Computed values

## Al2Ta3Ti3C4 in P-3m1, No. 164
r²SCAN results
formation energy: -0.84 eV per atom

## Ru3PdGe4 in Pm, No. 6
GGA-PBE results
volume: 15.6 Å³ per atom

## rock-salt InSe in Fm-3m
r²SCAN+D3(BJ) results
remark: doubtful: it includes the strain energy of another functional's geometry
energy relative to the P63/mmc structure: 101.7 meV/atom

## zinc-blende CdTe in F-43m, No. 216, (001) biaxial strain, ε = +1.5%
GW (G0W0@PBE) results
calculated smallest direct gap: 1.200 eV
experimental value: unstrained CdTe (zincblende, F-43m): band gap 1.56 eV (300 K)

## corundum-type In2O3 in R-3c
r²SCAN results
calculated band gap: 1.57 eV
experimental value: band gap 3.0 eV (corundum type, approximate)

## Al2YLaO6 in I-42m, No. 121
HSE06@PBE results
calculated smallest direct gap: 5.439 eV

## H2PbAlO2F3 in P-1, -1.2% biaxial strain in the (001) plane
GGA-PBE results
lattice constant a: 4.987 Å
lattice constant b: 6.396 Å
lattice constant c: 6.985 Å
density: 5.280 g/cm³
mean distance to the nearest neighbour: 1.481 Å
shortest distance from O to its first shell of neighbours: 0.983 Å
experimental value: H2PbAlO2F3 (P-1): a = 6.27, b = 6.821, c = 5.057 Å (X-ray diffraction, on the paper's own axes); unstrained H2PbAlO2F3 (artroeite, P-1): density 5.47 g/cm³ (single crystal, X-ray cell)

## AgCrTiS4 in P2/m, on the lattice of AgCrHfS4
GGA-PBEsol results
largest spin moment on one atom: 2.751 μB

## Al2InPAs2 in Imm2, No. 44, (010) biaxial strain, ε = -1.2%
GGA-PBE results
longest distance from P to its first shell of neighbours: 2.554 Å
strain normal to the (010) plane: 0.772 %

## HfS2 in P-3m1, No. 164, with the lattice vectors of HfSe2
DFT-LDA results
remark: without LO-TO splitting
highest zone-center phonon: 311 cm⁻¹
experimental value: unstrained HfS2 (P-3m1): highest zone-centre phonon 338 cm⁻¹ (Raman at room temperature)

## Sc2SeTe2, freestanding sheet
GGA-PBE results
lattice constant a: 4.014 Å
mean distance to the nearest neighbour: 2.842 Å
height between the outermost atoms: 6.679 Å

## MoVSSe3 in P3m1, No. 156, with the lattice vectors of WMoSSe3
GGA-PBE results
remark: doubtful
density of states within about 0.2 eV of the Fermi level: 0.109 states/eV per atom
spin polarisation near the Fermi level: -37.26 %
largest spin moment on one atom: 1.258 μB

## Ru12Mn4Re12Ti in I-43m, No. 217
GGA-PBE results
volume: 14.8 Å³ per atom

## MgAuF3 in Pm-3m, on the lattice of MgHgF3
GGA-PBEsol results
density of states within about 0.2 eV of the Fermi level: 0.756 states/eV per atom

## Ge8SiC in Imm2, No. 44, +2.25% shear deformation between [100] and [010]
PET-OMat-S (machine-learned potential) results
energy relative to the unstrained cell: 1.279 meV/atom
shear stress: 0.843 GPa

## Co2K14O9 in P-3, No. 147
PBE+U results
largest spin moment on one atom: 2.640 μB

## NiS in Fm-3m, No. 225, (001) biaxial strain, ε = +0.5%
GGA-PBEsol results
density: 5.929 g/cm³
mean distance to the nearest neighbour: 2.321 Å
shortest distance from Ni to its first shell of neighbours: 2.321 Å
longest distance from Ni to its first shell of neighbours: 2.340 Å
strain normal to the (001) plane: -0.279 %
experimental value: unstrained NiS (millerite, R3m): density 5.25 g/cm³

## Re2YSiC in Cmcm, No. 63
revPBE results
density of states within about 0.2 eV of the Fermi level: 0.434 states/eV per atom

## Cu2NiAg in Cm, No. 8
GGA-PBE results
volume: 13.3 Å³ per atom

## ordered Sn0.5Ge0.5Se, freestanding sheet, uniaxially strained by +2% along a shortest lattice vector, transverse dimensions unchanged
DFT-LDA results
lowest optical phonon at the zone centre (negative if imaginary): 61.11 cm⁻¹

## B1 RbBr
GGA-PBE results
volume: 43.3 Å³ per atom
experimental value: volume 40.65 Å³/atom (diffraction)

## Zn4As2S in P3m1
DFT-LDA results
density of states within about 0.2 eV of the Fermi level: 0.099 states/eV per atom

## cubic TiBaO3, at 4 GPa
GGA-PBE results
lattice constant a: 4.002 Å
density: 6.043 g/cm³
mean distance to the nearest neighbour: 2.167 Å
shortest distance from Ti to another atom: 2.001 Å
experimental value: TiBaO3 (cubic, Pm-3m) at ambient pressure: density 6.02 g/cm³; TiBaO3 (perovskite, Pm-3m) at ambient pressure: a = 4.012 Å

## TiCoGe in P-62m, +1.5% biaxial strain in the (0001) plane
GGA-PBEsol results
magnetic moment: 0.06 μB per atom

## Cu3Ba2YO7 in Pmmm, No. 47
PET-MAD-S 1.6 (machine-learned potential) results
volume: 13.2 Å³ per atom
experimental value: volume 13.25 Å³/atom (diffraction)

## Zn9Co6GdCa2 in P6/mmm, No. 191
PBE+U results
lattice constant a: 8.963 Å
lattice constant c: 4.089 Å

## TaBiPb2O6 in Pmna, No. 53
vdW-DF-C09 results
bulk modulus: 122 GPa

## Co3PtGeSi3 in Pm, No. 6, (001) biaxial strain, ε = +1.2%
vdW-DF-cx results
calculated band gap: 0.00 eV

## Al2Sc5LaO12 in Cm, No. 8
mBJ results
electron effective mass: 1.94 electron masses

## Sr3Sn2Te7 in I4/mmm, at 2 GPa
GGA-PBEsol results
volume: 33.0 Å³ per atom

## SnHfZn2O6 in R3, No. 146, (0001) biaxial strain, ε = -1%
GGA-PBEsol results
remark: doubtful
mean in-plane stress, positive in tension: -3.298 GPa

## tetragonal SrC2, uniaxial [110] strain of +3%
PBEsol+D4 results
calculated smallest direct gap: 2.235 eV